Calculated properties

hexagonal PtPb was studied in SCAN, where its lattice constant a equals 4.304 angstrom and its lattice parameter c equals 5.455 angstrom. In the lab, it shows a = 4.26 Å (NiAs type).
TmAu2 intermetallic (space group I4/mmm) was studied in revPBE+D3, where its lattice constant a equals 3.624 angstrom and its lattice parameter c equals 8.891 angstrom. When it is measured, a = 3.648, c = 8.9 Å (MoSi2 type).
Within HSEsol, Ba3Er2P4S16 (space group Pbcn) is found to have a lattice constant a of 18.964 angstrom, a lattice parameter b of 10.202 angstrom and a lattice parameter c of 12.499 angstrom. In experiments on it, a = 19.078, b = 10.241, c = 12.568 Å (293 K, diffraction, on the paper's own axes).
Within vdW-DF3-opt2, Cd4As2Br3 (space group Pa-3) is found to have a lattice constant a of 12.685 angstrom. When it is measured, a = 12.625 Å (150 K, diffraction).
Within r²SCAN+rVV10, the dysprosium oxide Dy2O3 (space group Ia-3) is found to have a lattice constant a of 10.567 angstrom. In experiments on it, a = 10.665 Å (cubic C-type (bixbyite)).
Within LAK, rock-salt CsF (space group Fm-3m) is found to have a lattice constant a of 6.005 angstrom. Measurements on it find a = 6.02 Å (293 K).
the cesium yttrium cadmium selenide CsYCdSe3 (space group Cmcm) was studied in r²SCAN+rVV10, where its lattice constant a equals 4.247 angstrom, its lattice parameter b equals 15.820 angstrom and its lattice parameter c equals 11.094 angstrom. In the lab, it shows a = 4.239, b = 15.819, c = 11.064 Å (153 K, diffraction, on the paper's own axes).
spinel Ni3S4 was studied in HSE06+D3 (remark: D3 may have made this false), where its lattice constant a equals 9.531 angstrom. When it is measured, a = 9.48 Å.
the strontium bismuth oxide Sr2Bi2O5 (space group Pnma) was studied in optB86b-vdW, where its lattice constant a equals 14.289 angstrom, its lattice parameter b equals 6.199 angstrom and its lattice parameter c equals 7.648 angstrom. Experimentally, it has a = 14.293, b = 6.172, c = 7.651 Å (XRD, on the paper's own axes).
KNb3O8 (space group Cmcm) was studied in RPBE, where its lattice constant a equals 3.832 angstrom, its lattice parameter b equals 22.153 angstrom and its lattice parameter c equals 9.224 angstrom. Experiment gives it a = 3.799, b = 21.16, c = 8.903 Å (diffraction, on the paper's own axes).
Within rVV10, PbAlO(BO3) (space group Pnma) is found to have a lattice constant a of 6.825 angstrom, a lattice parameter b of 5.821 angstrom and a lattice parameter c of 8.312 angstrom. Measurements on it find a = 6.921, b = 5.713, c = 8.021 Å (diffraction, on the paper's own axes).
Ag2PdO2 (space group Immm) was studied in DFT (PBEsol), where its lattice constant a equals 2.978 angstrom, its lattice parameter b equals 4.498 angstrom and its lattice parameter c equals 9.926 angstrom. As measured, Ag2PdO2 (Immm) has a = 3.008, b = 4.555, c = 9.898 Å (diffraction, on the paper's own axes).
Within r²SCAN+rVV10, B2 GdRh is found to have a lattice constant a of 3.429 angstrom. When it is measured, a = 3.442 Å (CsCl type).
Within PBE+D3, MgO (space group Fm-3m) is found to have a lattice constant a of 4.208 angstrom. In the lab, it shows a = 4.21 Å (NaCl type, 273 K, regression of lattice parameter data, value at 0 C).
Within AM05, Cs2MgGe3Se8 (space group P212121) is found to have a lattice constant a of 7.731 angstrom, a lattice parameter b of 13.867 angstrom and a lattice parameter c of 17.895 angstrom. Experiment gives it a = 7.663, b = 12.724, c = 17.772 Å (293 K, diffraction, on the paper's own axes).
Within revPBE+D3, the samarium bismuth tungsten oxide SmBiW2O9 (space group Pnma) is found to have a lattice constant a of 32.584 angstrom, a lattice parameter b of 5.693 angstrom and a lattice parameter c of 4.016 angstrom. As measured, SmBiW2O9 (Pnma) has a = 32.38, b = 5.664, c = 3.996 Å (293 K, diffraction, on the paper's own axes).
Within r2SCAN meta-GGA, the cesium cadmium tin selenide Cs2CdSn3Se8 (space group P212121) is found to have a lattice constant a of 8.051 angstrom and a lattice parameter b of 13.147 angstrom. In the lab, it shows a = 7.934, b = 12.734, c = 18.539 Å (293 K, diffraction, on the paper's own axes).
Y2C electride (space group R-3m) was studied in DFT-LDA, where its lattice constant a equals 3.524 angstrom and its lattice parameter c equals 18.119 angstrom. In the lab, it shows a = 3.617, c = 17.96 Å (anti-CdCl2 type).
Within r2SCAN meta-GGA, TiOBr (space group Pmmn) is found to have a lattice constant a of 3.505 angstrom, a lattice parameter b of 3.773 angstrom and a lattice parameter c of 8.803 angstrom. As measured, TiOBr (Pmmn) has a = 3.487, b = 3.787, c = 8.529 Å (diffraction, on the paper's own axes).
Within r²SCAN+D4, pyrochlore Cd2Re2O7 is found to have a lattice constant a of 10.232 angstrom. Experimentally, Cd2Re2O7 (Fd-3m) has a = 10.226 Å (Ca2Nb2O7 type, 298 K).
MoB-type WB was studied in r²SCAN+D4, where its lattice constant a equals 3.122 angstrom and its lattice parameter c equals 16.848 angstrom. Measurements on it find a = 3.11, c = 16.92 Å (tetragonal).
Within PBE0, the strontium cadmium antimonide SrCd2Sb2 (space group P-3m1) is found to have a lattice constant a of 4.750 angstrom and a lattice parameter c of 7.878 angstrom. In experiments on SrCd2Sb2 (P-3m1), a = 4.709, c = 7.822 Å (diffraction).
Within HSE06 hybrid DFT, RuGa2 (space group Fddd) is found to have a lattice constant a of 4.724 angstrom and a lattice parameter c of 8.670 angstrom. In experiments on it, a = 8.19, c = 8.712 Å (orthorhombic TiSi2 type, ceramic, powder XRD, on the paper's own axes).
Within revPBE, the terbium manganese oxide TbMnO3 (space group Pnma) is found to have a lattice constant a of 6.009 angstrom, a lattice parameter b of 7.409 angstrom and a lattice parameter c of 5.344 angstrom. Measurements on it find a = 5.293, b = 5.838, c = 7.403 Å (orthorhombic distorted perovskite, 300 K, Pbnm setting, diffraction, on the paper's own axes).